First-principles data

| crystal | symmetry | functional | remark | result | lab value |
|---|---|---|---|---|---|
| intermetallic TiAl2 | P6/mmm | DFT-PBEsol | - | mean atomic volume 16 Å³ per atom | TiAl2 (Cmmm): volume 16.09 Å³/atom (diffraction) |
| intermetallic Ru2NiAl3 | Cmmm | DFT-HSE06 | without LO-TO splitting | maximum zone-center phonon frequency (no LO-TO splitting) 409 1/cm | - |